Within PBEsol, cubic AlZn (Fd-3m) is found to have a density of 4.817 g/cm³, a lattice constant a of 6.339 Å and a mean distance from the Zn site to its 8 nearest neighbours of 2.745 Å. Within PBE, ThCr2Si2-type Co2BaAs2 is found to have a density of 6.775 g/cm³, a mean distance to the nearest neighbour of 2.545 Å, a lattice constant a of 3.973 Å, a lattice constant c of 12.58 Å and a mean distance from the Co site to its 4 nearest neighbours of 2.330 Å. In the lab, Co2BaAs2 (I4/mmm) shows a = 3.954, c = 12.641 Å (ThCr2Si2-type body-centered tetragonal, 300 K, powder XRD). Within PBEsol, Au12Sn3Sb (Pmm2) is found to have a density of 15.89 g/cm³, a mean distance to the nearest neighbour of 2.900 Å, a lattice constant a of 4.956 Å, a lattice constant b of 5.945 Å and a mean distance from the Au site to its 12 nearest neighbours of 2.972 Å. orthorhombic Ga5P3As2 (Imm2) was studied in PBEsol, where its density equals 4.658 g/cm³, its mean distance to the nearest neighbour equals 2.371 Å, its lattice constant a equals 3.910 Å, its lattice constant b equals 19.54 Å, its lattice constant c equals 5.518 Å and its mean distance from the Ga site to its 4 nearest neighbours equals 2.393 Å. Within LDA, rhombohedral NbTaK2O6 (R-3m) is found to have a density of 5.992 g/cm³, a mean distance to the nearest neighbour of 2.142 Å, a lattice constant a of 5.600 Å, a lattice constant c of 27.43 Å and a mean distance from the K site to its 3 nearest neighbours of 2.795 Å. WCl6 (Im-3m) (+1% biaxial strain in the (001) plane) was studied in r2SCAN+rVV10, where its density equals 2.715 g/cm³, its mean distance to the nearest neighbour equals 2.290 Å, its shortest distance from W to its first shell of neighbours equals 2.288 Å, its longest distance from W to its first shell of neighbours equals 2.291 Å and its strain normal to the (001) plane equals 0.096 %. As measured, unstrained WCl6 (phase not stated) has a density of 3.52 g/cm³ (hexagonal). monoclinic FeNi (C2/c) was studied in PBEsol, where its density equals 8.799 g/cm³, its mean distance to the nearest neighbour equals 2.451 Å, its lattice constant a equals 4.954 Å, its lattice constant b equals 9.910 Å, its lattice constant c equals 4.292 Å and its β of the conventional cell equals 124.9 °. As measured, FeNi (tetrataenite, P4/mmm) has a density of 8.28 g/cm³. tetragonal BeCd2SSe2 (I-4m2) was studied in PBE, where its density equals 4.900 g/cm³, its mean distance to the nearest neighbour equals 2.432 Å, its lattice constant a equals 4.007 Å, its lattice constant c equals 17.89 Å and its mean distance from the Be site to its 4 nearest neighbours equals 2.318 Å. Within PBEsol, orthorhombic Co3VSi8 (Cmmm) is found to have a density of 4.743 g/cm³, a mean distance to the nearest neighbour of 2.308 Å, a lattice constant a of 7.394 Å, a lattice constant b of 11.78 Å, a lattice constant c of 3.637 Å and a mean distance from the V site to its 8 nearest neighbours of 2.454 Å. FeCo2Pd (P-6m2) was studied in PBEsol, where its density equals 9.835 g/cm³, its mean distance to the nearest neighbour equals 2.487 Å, its lattice constant a equals 2.578 Å, its lattice constant c equals 8.220 Å and its mean distance from the Pd site to its 12 nearest neighbours equals 2.599 Å. rhombohedral GeAs2S2Te2 (R3m) was studied in rev-vdW-DF2, where its density equals 5.401 g/cm³, its mean distance to the nearest neighbour equals 2.701 Å, its lattice constant a equals 3.892 Å, its lattice constant c equals 38.09 Å and its mean distance from the As site to its first shell of neighbours equals 2.732 Å. Within PBEsol, cubic perovskite BaMoO3 (Pm-3m) (-2% biaxial strain in the (110) plane) is found to have a density of 7.378 g/cm³, a mean distance to the nearest neighbour of 2.146 Å, a shortest distance from O to its first shell of neighbours of 1.968 Å, a longest distance from O to its first shell of neighbours of 2.006 Å and a strain normal to the (110) plane of 1.793 %. Measurements on unstrained BaMoO3 (cubic perovskite, Pm-3m) find a density of 7.08 g/cm³ (theoretical density).